When AuCu3-type In₃Sc is calculated with PBEsol (remark: doubtful), the density of electronic states g(E) within roughly 0.2 eV on either side of the Fermi level is 0.515 states/eV per atom and the mean Fermi velocity ⟨vF⟩ is 5.746 10⁵ m/s.

We ran r2SCAN on Ba2InCoO5 [Imma] and found that its magnetic moment is 0.00 Bohr magnetons per atom.

When monoclinic NbTaY₂O₈ [#5] is calculated with r2SCAN, the hole effective mass mh* harmonically averaged over directions is 1.829 mₑ.

When tetragonal Al₂Sc₃N₅ [#139] is calculated with BLYP (remark: doubtful: it includes the strain energy of another functional's geometry), the enthalpy of formation is -1.75 eV per atom.

We ran PBEsol on rhombohedral HfVCN [#160] and found that its a-axis lattice constant is 3.076 Å, its cell parameter along the c axis is 14.93 Å, its crystal density is 10.40 g/cm^3 and its nearest-neighbor distance averaged over all atoms is 2.136 Å.

We ran r2SCAN on cubic AlNi₄Ti [#216] and found that its density of electronic states g(E) within roughly 0.2 eV on either side of the Fermi level is 0.793 states/eV per atom.

When rhombohedral GaAg₂Ba [#166] (+1% (0001) biaxial strain) is calculated with PBEsol, the density of electronic states g(E) within roughly 0.2 eV on either side of the Fermi level is 0.568 states/eV per atom, the strain energy is 1.870 meV per atom and the mean biaxial stress (tension positive) is 1.135 GPa.

We ran PBE on orthorhombic WZrS₂ [#25] ([010] axis strained uniaxially by -1%) and found that its mean atomic volume is 16.0 Å³ per atom.

When anti-Ruddlesden–Popper Bi₂Ca₄O is calculated with LDA, the bulk modulus K is 53 GPa.

We ran PBEsol on orthorhombic Ga₂SnO₄ [#40] (+6.75% [001]/[100] shear strain) and found that its nearest-neighbor distance averaged over all atoms is 1.885 Å, its min. Sn–1NN distance is 2.133 Å and its longest Sn bond length in the first coordination shell is 2.257 Å.

We ran PBE on hexagonal CoMoSi [#189] and found that its crystal density is 7.979 g/cm^3, its nearest-neighbor distance averaged over all atoms is 2.379 Å, its a-axis lattice constant is 6.031 Å, its cell parameter along the c axis is 3.626 Å and its average nearest-neighbor distance at the 9-coordinate Si site is 2.454 Å.

We ran r²SCAN+D3(BJ)-ATM on orthorhombic Sb₂PClI₂ [#26] and found that its calculated bandgap energy is 0.63 eV.

When hexagonal Ga₃Ti₂Hf₃ [#193] (+1.6% equibiaxial strain in (0001), other strain components zero) is calculated with PBEsol, the magnetic moment is 0.07 Bohr magnetons per atom.

When tetragonal Mn₂LuKF₈ [#97] is calculated with PBE+U, the largest on-site spin moment is 4.670 μB.

We ran LDA on hexagonal AlTi [#187] and found that its mean atomic volume is 15.7 Å³ per atom.

When ZrMoN2 [P-3m1] (P-3m1 order with 25% unlike pairs) is calculated with SevenNet-l3i5 (machine-learned potential), the mean atomic volume is 11.4 Å³ per atom.

We ran PBE0 on rhombohedral SnCdZn₃SiO₈ [#160] and found that its calculated bandgap energy is 3.56 eV.

When cubic Mn₂LiTe₄ [#227] (alternating spin-up and spin-down (001) planes) is calculated with PBE, the crystal density is 5.567 g/cm^3 and the nearest-neighbor distance averaged over all atoms is 2.699 Å.

We ran PBEsol on rhombohedral Cu₄PtCo₂ [#160] (-3.6% equibiaxial strain in (0001), other strain components zero) and found that its nearest-neighbor distance averaged over all atoms is 2.464 Å, its min. Co–1NN distance is 2.453 Å and its longest Co bond length in the first coordination shell is 2.594 Å.

We ran PET-OMAD-S (machine-learned potential) on AgY3S3TeSe [P-6] and found that its enthalpy of formation is -1.17 eV per atom.

When cubic Ti₂SrBaO₆ [#225] ([110] axis strained uniaxially by -1%) is calculated with rigid-ion Morse (force field), the strain energy is 0.966 meV per atom and the uniaxial stress (+ tensile, − compressive) is -2.501 GPa.

When TiTaAl2 [P3m1] is calculated with r2SCAN, the calculated bandgap energy is 0.00 eV.

When orthorhombic MoWP₂I₂ [#26] (P = 1 GPa) is calculated with LDA, the calculated bandgap energy is 0.00 eV.

We ran LDA on tetragonal ZrHfO₄ [#115] (same cell size and shape as HfTiO₄) (remark: doubtful) and found that its hole effective mass mh* harmonically averaged over directions is 0.991 mₑ.

We ran SevenNet-0 (machine-learned potential) on InNa3O2 [Pmmm] and found that its bulk modulus K is 33 GPa.

When rhombohedral AuPt [#166] is calculated with PET-OMAD-S (machine-learned potential), the mean atomic volume is 15.9 Å³ per atom.

We ran r2SCAN on rhombohedral SnZn₄Se₅ [#166] and found that its density of electronic states g(E) within roughly 0.2 eV on either side of the Fermi level is 0.121 states/eV per atom.

When GaAlO3 [R32] (+0.5% biaxial strain in the (0001) plane) is calculated with PBEsol, the strain energy is 0.625 meV per atom and the mean biaxial stress (tension positive) is 2.516 GPa.

We ran HSE06 on cubic LaGeAlTiO₆ [#216] and found that its calculated minimum direct band gap is 4.260 eV.

We ran Stillinger-Weber (force field) on tetragonal Hg₃CdTe₄ [#115] (+4.5% [100]/[001] shear strain) and found that its strain energy is 4.018 meV per atom and its σ_shear is 0.845 GPa.

When CaAl2Si2 [P-3m1] is calculated with PET-OMat-S (machine-learned potential), the mean atomic volume is 21.2 Å³ per atom. Measurements on it find a volume of 21.11 Å³/atom (diffraction).

We ran MACE-MPA-0+D3(BJ) (machine-learned potential) on rhombohedral Ga₂ZnS₄ [#166] and found that its mean atomic volume is 20.0 Å³ per atom.